DFT results

SrS2 [I4/mcm]; r2SCAN; elastic constant C33: 94.95 GPa; elastic constant C44: 28.10 GPa; Poisson's ratio (Hill average): 0.252; longitudinal speed of sound in a polycrystal: 5.211 km/s; transverse speed of sound in a polycrystal: 3.000 km/s; elastic Debye temperature: 343.6 K
ZrW₂S₅Se [Cm, no. 8]; r²SCAN+rVV10; shortest distance from W to its first shell of neighbours: 2.384 Å; longest distance from W to its first shell of neighbours: 2.813 Å
ilmenite lithium niobate; r²SCAN+D3(BJ)-ATM; calculated smallest direct gap: 4.420 eV; vs experiment: LiNbO3 (R3c): smallest direct gap = 4.0 eV (single crystal, 298 K, direct transition)
rubidium hydrosulfide [Cmcm, no. 63], -2% biaxial strain parallel to (001); LDA; volume: 22 Å³ per atom
chalcopyrite silver aluminum selenide, pressurized to 0.5 GPa; MACE-MPA-0 (machine-learned potential); volume: 25 Å³ per atom; vs experiment: AgAlSe2 (I-42d) at ambient pressure: volume = 23.83 Å³/atom (diffraction)
AlIn₂Te₂S₂ [Cm, no. 8]; BEEF-vdW; density of states within about 0.2 eV of the Fermi level: 0.293 states/eV per atom
CoIn [Pm-3m, no. 221]; LDA (remark: without LO-TO splitting); highest zone-center phonon: 215 cm⁻¹
ordered Sn₀.₅Ge₀.₅ [P-3m1, no. 164], +0.8% biaxial strain parallel to (0001); r2SCAN; calculated band gap: 0.0 eV
ZrTa2Rh9 [P-3m1], -1% uniaxial strain along [11-20]; r2SCAN; density of states within about 0.4 eV of the Fermi level: 0.626 states/eV per atom; energy relative to the unstrained cell: 1.917 meV/atom; uniaxial stress, positive in tension: -4.220 GPa
SrMg2CuGa [I4mm]; PET-OMAD-S (machine-learned potential) (remark: without LO-TO splitting); highest zone-center phonon: 243 cm⁻¹
ordered ZnS₀.₂Se₀.₈ [R3m, no. 160], +2.4% equibiaxial strain in (11-20), other strain components zero; PBEsol (remark: without LO-TO splitting); highest zone-center phonon: 294 cm⁻¹
ordered Al₂S₂Te₀.₅Se₀.₅ [Cm, no. 8], -4.5% biaxial strain parallel to (100); HSEsol; calculated smallest direct gap: 1.550 eV
Mg2Hg4Se5S [Cm], +0.75% biaxial strain in the (100) plane; PBEsol; energy relative to the unstrained cell: 0.630 meV/atom; mean in-plane stress, positive in tension: 0.497 GPa
CaPdGa₂Si [I4mm, no. 107]; PBEsol; bulk modulus: 84 GPa
Nb3Rh [Pm-3n], -1% uniaxial strain along [110]; PBEsol; volume: 17 Å³ per atom; vs experiment: unstrained Nb3Rh (Pm-3n): volume = 16.73 Å³/atom (diffraction)
PdAuO₂ [P2/m, no. 10]; HSE06; calculated band gap: 0.0 eV
HfNbVN3 [P312]; r2SCAN; magnetic moment: 0.2 μB per atom
1T-palladium disulfide; HSE06+D3(BJ); density of states within about 0.4 eV of the Fermi level: 0.213 states/eV per atom
GeInSbSe [P3m1]; SevenNet-l3i5+D3(BJ) (machine-learned potential); elastic constant C11: 38.17 GPa; elastic constant C12: 40.33 GPa; elastic constant C13: 17.98 GPa; elastic constant C33: 32.89 GPa; elastic constant C44: -15.29 GPa
Ga₂S₂Te [Cc, no. 9], uniaxial strain ∥ [100]: -3%; PBEsol; energy relative to the unstrained cell: 4.160 meV/atom; uniaxial stress, positive in tension: -1.819 GPa
Zr₂Se [P4/nmm, no. 129]; revTPSS; density of states within about 0.2 eV of the Fermi level: 0.749 states/eV per atom
In3Sn [Pmmn]; PBEsol (remark: without LO-TO splitting); highest zone-center phonon: 114 cm⁻¹
L12 CrNi₃; r²SCAN+SOC; magnetic moment: 0.6 μB per atom
NaLiZnPbSe4 [Pc]; PBEsol (remark: doubtful); static dielectric constant: 11